Formula & Space group & Case & experiment & Theory & Remark & Result \\
\hline
SrMoO$_4$ (strontium molybdate(VI)) & I4$_1$/amd, #141 & - & - & r²SCAN-L & doubtful & harmonic mean of the directional hole effective masses 8.833 m₀ \\
Ni3Pd3AgBi & Amm2 & spins alternating (001) planes & - & HISS & doubtful: the run may have ended in a false, metastable or unconverged electronic or spin state & electronic density of states near the Fermi level (within about 0.4 eV) 0.305 states/eV per atom \\
SrWNiAs2 & I-4m2 & - & - & HISS & - & calculated band gap 0.00 eV \\
MoFe$_3$ & P6$_3$/mmc, #194 & - & - & PBEsol+SOC & - & net magnetic moment μ 0.26 μB per atom \\
Ba$_2$PtHgN & P4/mmm, #123 & - & - & HSE & - & calculated band gap 0.00 eV \\
Ga$_2$TeS & P$\bar{3}$m1, #164 & ε = +1.6% along [1$\bar{1}$00], all other strain components zero & - & BEEF-vdW & - & elastic strain energy 1.208 meV/atom; uniaxial stress σ (positive in tension) 1.042 GPa \\
B2 strontium monosulfide & - & at 4.5 gigapascals & SrS (Fm-3m) at ambient pressure: bulk modulus = 58 GPa (powder) & AFQMC & - & bulk modulus B 78 GPa \\
Ti$_3$NbCoAl$_5$ & P4mm, #99 & [001] axis strained uniaxially by -1% & - & PET-OMAD-S (machine-learned potential) & - & average volume per atom 14.9 Å³/atom \\
K$_2$CdSnCl$_6$ & R3, #146 & - & - & r²SCAN & - & average volume per atom 29.6 Å³/atom \\
Hf$_6$CoSe$_2$ & P$\bar{6}$2m, #189 & - & - & LDA & - & electronic density of states near the Fermi level (within about 0.2 eV) 0.500 states/eV per atom \\
TiCrFe$_2$Ir$_2$Al$_2$ & P$\bar{4}$m2, #115 & - & - & mBEEF & not the ground state & electronic density of states near the Fermi level (within about 0.2 eV) 0.146 states/eV per atom; spin polarisation near the Fermi level 61.09 %; largest single-site spin moment (m$_{max}$) 2.500 μ_B \\
MgZrPdIn & F$\bar{4}$3m, #216 & - & - & PBEsol+DMFT & - & calculated band gap 0.00 eV \\
Ta2PdS6 & C2/m & +3% biaxial strain in the (100) plane & Ta2PdS6 (C2/m): band gap = 0.82 eV (nanostructure, 3 layers) & rVV10 & doubtful: the gap is so narrow that the bands may be crossed or inverted & calculated band gap 0.05 eV \\
ZrTiPd$_2$Si$_2$ & R3m, #160 & +2.4% (11$\bar{2}$0) biaxial strain, out-of-plane dimension fixed & - & HSE & - & calculated band gap 0.91 eV \\
Sn$_2$Si$_2$CGe$_3$ & Cmm2, #35 & - & - & PET-OMAD-S (machine-learned potential) & - & average volume per atom 21.1 Å³/atom \\
RhPd3 & Pmmn & on the lattice of RhNi3 & - & MACE-MPA-0 (machine-learned potential) & - & G$_H$ 173.1 GPa; Young's modulus E in the Hill approximation 473.1 GPa; ν (Hill average) 0.367; polycrystalline longitudinal sound velocity 7.459 km s⁻¹; v$_t$ (polycrystal) 3.422 km s⁻¹; Debye temperature from elastic wave velocities 503.5 K \\